{"compound": "orthorhombic V2FeMn3F12", "space_group": "Cmm2", "method": "r2SCAN+U", "cell volume per atom [Å^3/atom]": 13}
{"compound": "CuAlSn2", "space_group": "C2/m", "method": "r2SCAN", "cell volume per atom [Å^3/atom]": 24}
{"compound": "monoclinic ZrSr3Se5", "space_group": "C2/m", "method": "r2SCAN", "cell volume per atom [Å^3/atom]": 32}
{"compound": "rhombohedral MoNaO2", "space_group": "R-3m", "method": "r2SCAN", "cell volume per atom [Å^3/atom]": 10}
{"compound": "monoclinic CoGe", "space_group": "P2_1/c", "method": "r2SCAN", "cell volume per atom [Å^3/atom]": 12}
{"compound": "monoclinic Li2Zn6FeGaO14C2", "space_group": "Pc", "method": "r2SCAN+U", "cell volume per atom [Å^3/atom]": 11}
{"compound": "ZrNb2O5", "space_group": "P-1", "method": "r2SCAN", "cell volume per atom [Å^3/atom]": 13}
{"compound": "tetragonal MnSi2Bi", "space_group": "P4/mmm", "method": "r2SCAN+rVV10", "cell volume per atom [Å^3/atom]": 17}
{"compound": "rhombohedral Sc2NiSbO6", "space_group": "R3", "method": "r2SCAN+U+rVV10", "cell volume per atom [Å^3/atom]": 12}
{"compound": "Bi2CrS4", "space_group": "P21/m", "method": "r2SCAN+rVV10", "cell volume per atom [Å^3/atom]": 23}
{"compound": "triclinic SbB2CO6", "space_group": "P-1", "method": "r2SCAN+rVV10", "cell volume per atom [Å^3/atom]": 13}
{"compound": "triclinic SnBaSb2S6", "space_group": "P-1", "method": "r2SCAN", "cell volume per atom [Å^3/atom]": 28}
{"compound": "monoclinic CoLaSr2O5", "space_group": "P2_1/m", "method": "r2SCAN+U", "cell volume per atom [Å^3/atom]": 14}
{"compound": "monoclinic Zn3O5C", "space_group": "C2", "system": "spin polarization neglected", "method": "r2SCAN+rVV10", "cell volume per atom [Å^3/atom]": 10}
{"compound": "Fe3PtN", "space_group": "Pm-3m", "method": "r2SCAN", "cell volume per atom [Å^3/atom]": 11}
{"compound": "monoclinic Ta2ZrO7", "space_group": "C2/c", "method": "r2SCAN", "cell volume per atom [Å^3/atom]": 12}
{"compound": "orthorhombic MoTl2O6", "space_group": "Pbcn", "method": "r2SCAN", "cell volume per atom [Å^3/atom]": 14}
{"compound": "tetragonal Al2CuAgS4", "space_group": "I-4", "method": "r2SCAN", "cell volume per atom [Å^3/atom]": 20}
{"compound": "triclinic FeSeCl7", "space_group": "P1", "method": "r2SCAN+U+rVV10", "cell volume per atom [Å^3/atom]": 27, "experiment": "volume = 27.82 Å³/atom (diffraction)"}
{"compound": "ZrAu2Al2", "space_group": "I222", "method": "r2SCAN", "cell volume per atom [Å^3/atom]": 18}
{"compound": "monoclinic MgSiO3", "space_group": "P2_1", "method": "r2SCAN", "cell volume per atom [Å^3/atom]": 14, "experiment": "MgSiO3 (Pbca): volume = 10.43 Å³/atom (diffraction)"}
{"compound": "monoclinic InNdSiO5", "space_group": "C2/c", "system": "spin polarization neglected", "method": "r2SCAN", "cell volume per atom [Å^3/atom]": 14}
{"compound": "orthorhombic HBO2", "space_group": "Pca2_1", "method": "r2SCAN", "cell volume per atom [Å^3/atom]": 7, "experiment": "HBO2 (P21/c): volume = 8.87 Å³/atom (diffraction)"}
{"compound": "naphthalene (C10H8)", "method": "r2SCAN+rVV10", "cell volume per atom [Å^3/atom]": 9, "experiment": "volume = 9.50 Å³/atom (80 K, diffraction)"}